In2Mn2N3Cl3 (space group P-6m2, #187) by DFT (PBE) → lattice parameter a 3.626 Å, c-axis length 15.00 Å, ρ 4.743 g/cm3, mean distance to the closest neighbouring atom 2.241 Å
lanthanum osmium iron oxide (La5Os3FeO16) (space group P-1, #2) by PBE+U → lattice parameter a 5.697 Å, unit-cell parameter b 5.697 Å, c-axis length 10.21 Å
Hf2Zr4CB5 (space group P3m1, #156), -1% uniaxial strain along [0001] by DFT (PBEsol) → lattice parameter a 3.391 Å, c-axis length 16.64 Å, ρ 7.893 g/cm3, mean distance to the closest neighbouring atom 2.382 Å, minimum first-shell distance around Hf 2.329 Å, distance from Hf to its farthest first-shell neighbor 2.439 Å
barium strontium oxide (BaSrO2) (space group R-3m, #166) by DFT (PBE) → lattice parameter a 3.822 Å, c-axis length 18.80 Å, ρ 5.383 g/cm3, mean distance to the closest neighbouring atom 2.679 Å, minimum first-shell distance around Ba 2.765 Å, distance from Ba to its farthest first-shell neighbor 2.765 Å
strontium magnesium tungstate (space group I4/m, #87) by DFT (PBE) → lattice parameter a 5.627 Å, c-axis length 8.052 Å, ρ 6.245 g/cm3, mean distance to the closest neighbouring atom 2.092 Å [observed: a = 5.588 Å (tetragonal perovskite, 298 K)]
indium scandium oxide (InSc3O6) (space group Pm, #6), at 8 GPa by r2SCAN meta-GGA → lattice parameter a 5.893 Å, unit-cell parameter b 3.410 Å, c-axis length 6.326 Å, ρ 4.752 g/cm3, mean distance to the closest neighbouring atom 2.035 Å, minimum first-shell distance around O 1.958 Å
tungsten molybdenum oxide (WMoO6) (space group P4/nmm, #129), -1.5% biaxial strain in the (001) plane by DFT (PBEsol) → lattice parameter a 5.223 Å, c-axis length 8.069 Å, ρ 5.670 g/cm3, mean distance to the closest neighbouring atom 1.802 Å, minimum first-shell distance around O 1.722 Å, distance from O to its farthest first-shell neighbor 1.883 Å
intermetallic EuFe4Sn2 (space group Pnnm, #58) by PBE+U → lattice parameter a 7.452 Å, unit-cell parameter b 8.328 Å, c-axis length 4.179 Å
indium gallium nitride (In3GaN4) (space group Cm, #8), -1.2% biaxial strain in the (100) plane by DFT (PBEsol) → lattice parameter a 12.72 Å, unit-cell parameter b 3.401 Å, c-axis length 5.908 Å, ρ 6.884 g/cm3, mean distance to the closest neighbouring atom 2.039 Å, minimum first-shell distance around Ga 1.960 Å
Al4SbAs3 (space group P-43m, #215) by DFT (PBEsol) → lattice parameter a 5.802 Å, ρ 3.863 g/cm3, mean distance to the closest neighbouring atom 2.499 Å, minimum first-shell distance around As 2.484 Å, distance from As to its farthest first-shell neighbor 2.484 Å
lanthanum cobalt titanium oxide (La3CoTiO8) (space group Cmcm, #63) by PBE+U → lattice parameter a 6.051 Å, unit-cell parameter b 17.12 Å, c-axis length 7.387 Å
ThCr2Si2-type LaCo2P2 (space group I4/mmm, #139) by DFT (PBE) → lattice parameter a 3.785 Å, c-axis length 11.17 Å, ρ 6.619 g/cm3, mean distance to the closest neighbouring atom 2.400 Å [observed: a = 3.815, c = 11.04 Å]
hafnium platinum sulfide (HfPtS4) (space group P2/m, #10), +0.8% biaxial strain in the (100) plane by PBE+D3(BJ) → lattice parameter a 5.595 Å, unit-cell parameter b 3.618 Å, c-axis length 5.909 Å, ρ 6.971 g/cm3, mean distance to the closest neighbouring atom 2.445 Å, minimum first-shell distance around Pt 2.419 Å
Na4FeB2O6 (space group Pnnm, #58) by PBE+U → lattice parameter a 8.736 Å, unit-cell parameter b 11.45 Å, c-axis length 3.288 Å
NbWTe4 (space group P-6m2), +2.4% uniaxial strain along [1-100] by rev-vdW-DF2 → lattice parameter a 3.661 Å, c-axis length 13.81 Å, ρ 8.282 g/cm3, mean distance to the closest neighbouring atom 2.770 Å, minimum first-shell distance around Nb 2.793 Å, distance from Nb to its farthest first-shell neighbor 2.809 Å
Zr2S3Te (space group P3m1, #156), -3% biaxial strain in the (0001) plane by PBE+D3(BJ) → lattice parameter a 3.487 Å, c-axis length 12.69 Å, ρ 5.051 g/cm3, mean distance to the closest neighbouring atom 2.605 Å, minimum first-shell distance around S 2.500 Å, distance from S to its farthest first-shell neighbor 2.569 Å
Mo4S3Se3Te2 (space group P3m1), +0.8% biaxial strain in the (0001) plane by PBE+D3(BJ) → lattice parameter a 3.302 Å, c-axis length 25.37 Å, ρ 6.740 g/cm3, mean distance to the closest neighbouring atom 2.515 Å, minimum first-shell distance around S 2.428 Å, distance from S to its farthest first-shell neighbor 2.438 Å
Sn2S3Se (space group P21/m, #11) by PBE+D3(BJ) → lattice parameter a 6.413 Å, unit-cell parameter b 3.708 Å, c-axis length 11.71 Å, ρ 4.920 g/cm3, mean distance to the closest neighbouring atom 2.604 Å, cell angle beta (conventional cell) 90.00 deg
SeS (space group P2), at 1.5 GPa by PBE+D3(BJ) → lattice parameter a 4.816 Å, unit-cell parameter b 3.931 Å, ρ 4.203 g/cm3, mean distance to the closest neighbouring atom 2.212 Å, distance from S to its farthest first-shell neighbor 2.309 Å, volumetric change -7.420 % [observed: SeS (phase not stated) at ambient pressure: density = 3.056 g/cm³ (273 K)]
intermetallic AlCu (space group P4/mmm, #123) by DFT (PBEsol) → lattice parameter a 2.842 Å, c-axis length 3.212 Å, ρ 5.793 g/cm3, mean distance to the closest neighbouring atom 2.573 Å [observed: AlCu (body-centered orthorhombic): density = 5.13 g/cm³]
molybdenum monophosphide (space group P-6m2, #187), +1.2% biaxial strain in the (0001) plane by DFT (PBEsol) → lattice parameter a 3.246 Å, c-axis length 3.151 Å, ρ 7.329 g/cm3, mean distance to the closest neighbouring atom 2.448 Å, minimum first-shell distance around Mo 2.448 Å, distance from Mo to its farthest first-shell neighbor 2.448 Å [observed: unstrained MoP (P-6m2): density = 7.34 g/cm³; unstrained MoP (WC-type hexagonal, P-6m2): a = 3.226 Å (single crystal, 300 K, single-crystal X-ray diffraction)]
In2TeSe (space group Cm, #8) by PBE+D3(BJ) → lattice parameter a 21.74 Å, unit-cell parameter b 4.188 Å, c-axis length 8.802 Å, ρ 5.639 g/cm3, mean distance to the closest neighbouring atom 2.756 Å
magnesium cadmium copper oxide (MgCdCu2O4) (space group P4mm, #99) by r2SCAN+rVV10 → lattice parameter a 3.893 Å, c-axis length 6.689 Å, ρ 5.370 g/cm3, mean distance to the closest neighbouring atom 1.987 Å, minimum first-shell distance around Mg 1.948 Å, distance from Mg to its farthest first-shell neighbor 1.948 Å
indium scandium aluminum nitride (In2ScAlN4) (space group Cm, #8), +2% uniaxial strain along [100] by r2SCAN meta-GGA → lattice parameter a 12.71 Å, unit-cell parameter b 3.396 Å, c-axis length 5.920 Å, ρ 5.290 g/cm3, mean distance to the closest neighbouring atom 2.017 Å, minimum first-shell distance around Sc 2.056 Å